DFT results

CrRuCl6 (space group R3) was studied in rev-vdW-DF2, where its average volume per atom equals 22 Å³ per atom. PtNi₃GeSi₃ (space group Pm) was studied in MACE-MPA-0 (machine-learned potential), where its bulk modulus B equals 157 GPa. Within SevenNet-0 (machine-learned potential), La2RuAlO6 (space group I4/m) (-0.5% biaxial strain in the (001) plane) is found to have an average volume per atom of 12 Å³ per atom. Within PBE+U, Ba₃Cr₂O₇ (space group Cmce) is found to have a length of lattice vector a of 21.12 angstrom, a b-axis length of 5.667 angstrom and a unit-cell edge length c of 5.668 angstrom. Zr₂HfS₆ (space group I4/mmm) (at 6 GPa) was studied in revTPSS, where its DOS near E_F (about ±0.2 eV) equals 0.163 states/eV per atom. WHfS₄ (space group P6̄m2) (under biaxial strain of -0.8% in the (0001) plane) was studied in HSE (remark: doubtful: the step to a band edge, which was taken from another method's bands, may not hold here), where its calculated band gap equals 0.0 eV. Within GGA-PBE, ordered Mg₀.₅Zn₀.₅O (space group Cm) (-1.5% uniaxial deformation along [100]) is found to have a hole effective mass m_h* harmonically averaged over directions of 0.862 m₀, an energy relative to the unstrained structure of 1.141 meV/atom and a tension-positive uniaxial stress of -1.758 GPa. Within GGA-PBEsol, a sheet of ordered Hf₀.₅Zr₀.₅Se₃ (isotropic in-plane strain of +2%) (remark: doubtful) is found to have a conduction band minimum below the vacuum level of 4.9 eV. Sr₂HfRuO₆ (space group I4/m) was studied in GGA-PBEsol, where its DOS near E_F (about ±0.2 eV) equals 0.268 states/eV per atom and its spin polarisation near the Fermi level equals -94.22 %. ordered MoS₀.₅Se₁.₅ (space group P6̄m2) was studied in optB88-vdW, where its calculated E_g^dir equals 0.626 eV. Within PET-MAD-S 1.6 (machine-learned potential), TaSF₂ (space group P4/mmm) is found to have an elastic stiffness c44 of 27.30 GPa, a ν_H of 0.328, a longitudinal wave velocity of the polycrystalline aggregate of 5.597 km s⁻¹, a speed of sound (shear waves, polycrystal) of 2.829 km s⁻¹ and a Debye temperature derived from elastic moduli of 351.9 K. Within LDA, BaSnN₃ (space group Pm3̄m) (at 6 GPa) is found to have an average volume per atom of 14 Å³ per atom. Within PBE0, ordered Hg₀.₅Zn₀.₅Se (space group P3m1) (+2.4% uniaxial deformation along [11̄00]) (remark: doubtful: the step to a band edge, which was taken from another method's bands, may not hold here) is found to have a calculated E_g^dir of 1.271 eV. K₂Se (space group P6₃/mmc) (with the lattice vectors of K₂S) was studied in LDA, where its calculated band gap equals 2.2 eV. CdZnIn4O8 (space group F-43m) (+1.5% uniaxial strain along [001]) was studied in MACE-MPA-0 (machine-learned potential), where its energy relative to the unstrained structure equals 0.974 meV/atom and its tension-positive uniaxial stress equals 1.515 GPa. Within rSCAN, ordered GeS₀.₂₅Se₀.₂₅Te₀.₅ (space group Pm) (remark: doubtful: it includes the strain energy of another functional's geometry) is found to have a ΔH_f of -0.1 eV/atom. Within optB86b-vdW, ZrBrCl (space group P4/nmm) (with the lattice vectors of TiBrCl) is found to have a DOS near E_F (about ±0.2 eV) of 1.540 states/eV per atom. A sheet of TiSn2S3Se3 was studied in LDA (remark: doubtful), where its conduction band minimum below the vacuum level equals 6.3 eV. Within WC, ordered In₀.₈₇₅Al₀.₁₂₅As (space group Pmm2) is found to have an average volume per atom of 28 Å³ per atom. Within GGA-PBE, open-framework Si (Si24) (under biaxial strain of -0.75% in the (001) plane) is found to have an average volume per atom of 22 Å³ per atom. Experimentally, unstrained Si (Fd-3m) has a volume of 20.02 Å³/atom (298 K, diffraction). KRbSn₂O₃ (space group R3̄m) (under biaxial strain of -0.8% in the (0001) plane) was studied in PBE+D3(BJ), where its energy relative to the unstrained structure equals 0.884 meV/atom and its mean in-plane normal stress in the tension-positive convention equals -0.787 GPa. CuMnSb (space group I-4m2) (+2% biaxial strain in the (001) plane) was studied in GGA-PBEsol, where its magnetization M equals 0.0 μB per atom. ordered GeS₁.₅Te₀.₅ (space group P3m1) was studied in optB88-vdW, where its DOS near E_F (about ±0.2 eV) equals 0.400 states/eV per atom. Within CHGNet 0.3.0 (machine-learned potential), a sheet of ordered InSe₀.₅S₀.₅ (isotropic in-plane strain of +3%) is found to have an energy relative to the unstrained structure of 5.569 meV/atom and a mean normal membrane stress (tension positive) of 0.764 N/m.